Simulation summary

TmZn (space group Pm-3m) by vdW-DF3-opt2 => isotropic shear modulus 34.8 GPa, tensile modulus (isotropic) 89.5 GPa, Poisson coefficient ν in the isotropic approximation 0.287, C11 98.5 GPa, C12 55.9 GPa, C13 55.9 GPa [expt.: shear modulus = 38.1 GPa (single crystal, 300 K, Hill average of measured single-crystal elastic constants), Young's modulus = 97 GPa (single crystal, 300 K, Hill average of measured single-crystal elastic constants), Poisson's ratio = 0.27 (single crystal, 300 K, Hill average of measured single-crystal elastic constants), C11 = 103 GPa (300 K), C12 = 55.23 GPa (300 K)]
orthorhombic NaSc(SeO3)2 (space group Pnma) by HSE => a 12.917 angstrom, cell parameter along the b axis 5.489 angstrom, c 8.218 angstrom [expt.: a = 12.807, b = 5.465, c = 8.141 Å (298 K, diffraction, on the paper's own axes)]
RbCuZrSe3 (space group Cmcm) by r²SCAN => a 3.914 angstrom, cell parameter along the b axis 15.320 angstrom, c 10.230 angstrom [expt.: a = 3.895 Å (single crystal, 293 K, single-crystal X-ray diffraction, on the paper's own axes)]
D022 vanadium trialuminide (space group I4/mmm) by rVV10 => net spin moment 0.0 μB per atom
β-iron monoboride (space group Pnma) by MACE-MPA-0 (a learned potential that was trained on PBE), at its own relaxed structure and not DFT's => atomic volume 8 Å3/atom [expt.: volume = 8.23 Å³/atom (300 K, diffraction)]
rock-salt potassium fluoride by PET-OMATPES (a learned potential that was trained on r2SCAN), at its own relaxed structure and not DFT's => enthalpy of formation -3.0 eV/atom [expt.: formation enthalpy = -134.46 kcal/mol (rock-salt)]
rutile manganese(II) fluoride (space group P4_2/mnm) by vdW-DF3-opt2 => B0 92 GPa [expt.: bulk modulus = 89 GPa (rutile, ultrasonic)]
3C-SiC (space group F-43m) by OFR2 (remark: without LO-TO splitting) => maximum zone-center phonon frequency (no LO-TO splitting) 785 cm-1 [expt.: highest zone-centre phonon = 797.5 cm⁻¹ (3C (zinc blende), 292 K, FTIR reflectance)]
ErPdSb (space group F-43m) by revPBE+D3 => enthalpy of formation -1.1 eV/atom
Mn5Si3O12 garnet by r2SCANh => enthalpy of formation -2.5 eV/atom
cubic barium zirconate by revPBE+D3 (remark: the highest of several) => longitudinal optical phonon frequency at the Γ point 682 cm-1
rutile iron(II) fluoride by r2SCANh => B0 113 GPa [expt.: bulk modulus = 100 GPa]
monoclinic Pr2Te4O11 (space group C2/c) by RPBE (remark: 4f levels left out) => theoretical minimum direct energy gap 3.63 eV
PrPt2 (space group Fd-3m) by r²SCAN => atomic volume 20 Å3/atom [expt.: volume = 19.09 Å³/atom (diffraction)]
cubic KTaO3 (potassium tantalate) (space group Pm-3m) by HSE06, corrected for spin-orbit coupling => enthalpy of formation -2.7 eV/atom [expt.: formation enthalpy = -1408 kJ/mol (perovskite, powder, calorimetry)]
KLuW2O8 (space group C2/c) by r²SCAN => atomic volume 13 Å3/atom [expt.: volume = 12.85 Å³/atom (293 K, diffraction)]
Rh (space group Fm-3m) by r2SCAN+D3 => B0 295 GPa [expt.: bulk modulus = 270 GPa]
perovskite samarium chromite by optB88-vdW => longitudinal wave velocity vl 6.55 km/s, speed of sound (shear) 3.55 km/s, Debye characteristic temperature 522 K
spinel manganese ferrite by PET-OMATPES (a learned potential that was trained on r2SCAN), at its own relaxed structure and not DFT's => atomic volume 11 Å3/atom [expt.: volume = 10.96 Å³/atom (diffraction)]
θ-Fe4Al13 (space group C2/m) by revTPSS => a 15.317 angstrom, cell parameter along the b axis 7.953 angstrom, c 12.320 angstrom, angle β between lattice vectors a and c 107.67 deg [expt.: a = 15.495, b = 8.084, c = 12.491 Å (monoclinic, powder XRD, on the paper's own axes)]
filled skutterudite CeFe4P12 (space group Im-3) by OFR2 => atomic volume 14 Å3/atom
tetragonal FeGa3 (iron trigallide) (space group P4_2/mnm) by optB88-vdW => longitudinal wave velocity vl 5.21 km/s, speed of sound (shear) 3.05 km/s, Debye characteristic temperature 397 K [expt.: Debye temperature = 382 K (single crystal, calorimetric, T^3 term of heat capacity below 3 K)]
olivine Tm2ZnS4 by BLYP => atomic volume 25 Å3/atom [expt.: volume = 23.21 Å³/atom (diffraction)]
cubic LaTi2Al20 (space group Fd-3m) by GGA-PBEsol => atomic volume 17 Å3/atom [expt.: volume = 17.52 Å³/atom (298 K, diffraction)]